First-principles data

crystal, symmetry, case, measured, functional, remark, result
WRuCo2, P4/mmm, -, -, LDA (VWN), -, DOS within ~0.2 eV of EF 0.850 states/eV per atom; average Fermi velocity 3.117 10⁵ m/s
LuInTa2O8, Cm, -, -, SevenNet-0 (machine-learned potential), without LO-TO splitting, top zone-centre optical mode 871 cm-1
Ca3PtO4, I4/mmm, -, -, DFT (PBEsol), without LO-TO splitting, top zone-centre optical mode 733 cm-1
TiWN, P31m, -, -, MACE-MPA-0 (machine-learned potential), without LO-TO splitting, top zone-centre optical mode 452 cm-1
Cs2CdCl3I, I4mm, -, -, PET-MAD-S 1.6 (machine-learned potential), -, min. optical phonon freq. at Γ (imag. as negative) 36.48 cm-1
Mn2IrGe, P4/mmm, -, -, DFT (PBEsol), -, polycrystalline P-wave velocity 5.472 km/s; S-wave velocity of the polycrystalline material 2.909 km/s; θD from the mean sound velocity 413.2 K
MgHfIrTl, F-43m, -, -, hybrid DFT (HSE06), -, volume per atom 17.9 Å3/atom
MoSi2-type Ti2Zn, -, -, -, DFT (PBEsol), -, calculated Eg 0.00 eV
Al3ZnIn2, P4/mmm, -, -, DFT (r2SCAN), -, intraband plasma frequency ωp (isotropic average) 11.22 eV; in-plane Drude plasma frequency 11.39 eV; Drude plasma energy ħω_p along the c axis 10.88 eV; direction-averaged ρλ 6.210 10⁻¹⁶ Ω m²; in-plane ρ0 × λ (⊥ c) 6.025 10⁻¹⁶ Ω m²; ρλ figure of merit for c-axis transport 6.618 10⁻¹⁶ Ω m²
V2Co3, I4/mmm, at 16 GPa, -, PBEsol+DMFT, -, largest screened d-shell local moment in the paramagnetic phase 0.398 Bohr magnetons; largest instantaneous d-shell magnetic moment 1.857 Bohr magnetons; quasi-particle mass in units of the bare band mass 1.557
Sn3Pt2S8Se2, P3m1, -, -, rVV10, -, elastic stiffness constant C44 12.22 GPa; ν (Hill average) 0.266
NbW2Pt3, P4/mmm, -, -, DFT (PBEsol), -, intrinsic resistivity at 300 K 17.8 μΩ-cm
CsLuTeSe, R3m, -, -, r²SCAN+D3(BJ)-ATM, -, static dielectric constant 11.6
Mg3CdSe4, Cm, -, -, hybrid DFT (HSE06), doubtful: it includes the strain energy of another functional's geometry, ΔH_mix relative to CdSe (P63mc) and MgSe (P63mc) 2.230 meV per atom
Fr2Rb2Cu3AgTe4, Cm, -, -, PET-MAD-S 1.6 (machine-learned potential), -, volume per atom 33.9 Å3/atom
GdAlO3, R-3c, -, GdAlO3 (Pnma): optical gap = 7.08 eV (host exciton energy), TASK, -, calculated Eg 5.43 eV
Y4Al3GaO12, P-1, -, -, HSE06+BSE, -, index of refraction n at a wavelength of 589 nm accounting for electron-hole attraction 2.039
Li2O, P-3m1, -, -, rev-vdW-DF2, -, min. optical phonon freq. at Γ (imag. as negative) 387.5 cm-1
γ-TaNO, -, -, "smallest direct gap = 2.59 eV (powder, optical)", hybrid DFT (HSE06), -, calculated minimum direct energy gap 3.597 eV
ordered PbSn2Te1.5Se1.5, C2/m, -, -, PET-OMAD-S (machine-learned potential), -, ΔEf -0.38 eV/atom
Sc4Te3, R-3m, -, -, r²SCAN+rVV10, -, min. optical phonon freq. at Γ (imag. as negative) 65.27 cm-1
NiCu2, I4/mmm, -2.4% uniaxial strain along [110], -, DFT (PBEsol), without LO-TO splitting, top zone-centre optical mode 262 cm-1
ordered Ga0.25Al0.75Sb0.75As0.25, Pmm2, (100) in-plane biaxial strain of -1.5%, -, DFT (r2SCAN), -, volume per atom 27.1 Å3/atom
SnPbGe2Si8, P1, -, -, DFT (PBEsol), -, min. optical phonon freq. at Γ (imag. as negative) 54.32 cm-1